DFT results

## AuNaTe in F-43m
GGA-PBEsol results
lowest optical phonon at the zone centre (negative if imaginary): 22.61 cm⁻¹

## NiCoO2 in R-3m, +3.6% biaxial strain in the (0001) plane, other dimensions held
r²SCAN results
lowest optical phonon at the zone centre (negative if imaginary): 192.7 cm⁻¹

## Bi₂MgSn in I-42d
DFT-LDA results
remark: doubtful: it includes the strain energy of another functional's geometry
formation energy: 0.0 eV/atom

## BaEu₄Y in P4/mmm, lattice parameters set to BaEu₄Ca values
GGA-PBEsol results
spin polarisation near the Fermi level: 28.33 %
largest spin moment on one atom: 7.287 μB

## Ag2SiTe3 in P21/c
SevenNet-0 (machine-learned potential) results
shear modulus (Hill average): 8.37 GPa
Young's modulus (Hill average): 22.64 GPa
Poisson's ratio (Hill average): 0.352
longitudinal speed of sound in a polycrystal: 2.510 km/s
transverse speed of sound in a polycrystal: 1.200 km/s
elastic Debye temperature: 129.6 K

## SSeZr in P2₁/m, biaxial ε∥ = +1.5%, (100) plane
PET-OMAD-S+D3(BJ) (machine-learned potential) results
energy relative to the unstrained cell: 4.055 meV/atom
mean in-plane stress, positive in tension: 1.988 GPa

## Cu₂GeTe₄Zn in I-42m, +1.5% strain along the [100] axis, no transverse cell relaxation
GGA-PBEsol results
remark: without LO-TO splitting
highest zone-center phonon: 216 cm-1

## rhombohedral Al₄C₃, uniaxially strained by +3% along [11-20]
RS-DDH results
calculated band gap: 1.7 eV
expt.: unstrained Al4C3 (R-3m): band gap 2.3 eV (single crystal, optical absorption)

## AgO₆Sb₃ in P2/m
r²SCAN results
electron effective mass: 0.68 m_e

## Al₂Se₅ in C2/m, uniaxially strained by -2% along [010]
HSE06+D3(BJ) results
volume: 23 Å³/atom

## Cu5Si in R32
HSE results
density of states within about 0.2 eV of the Fermi level: 0.224 states/eV per atom

## AgPS₃ in Immm
r²SCAN+SOC results
formation energy: -0.1 eV/atom

## GeMg₄N₈Si₃ in P1
PET-MAD-S 1.6 (machine-learned potential) results
volume: 11 Å³/atom

## CdPb₂SnTe₄ in R-3m
GGA-PBEsol results
formation energy: -0.3 eV/atom

## AlMo₂ in I4/mcm
HSE results
bulk modulus: 218 GPa

## LiCo2P2 in I4/mmm, on the lattice of MgCo2P2
GGA-PBEsol results
lowest optical phonon at the zone centre (negative if imaginary): 219.6 cm⁻¹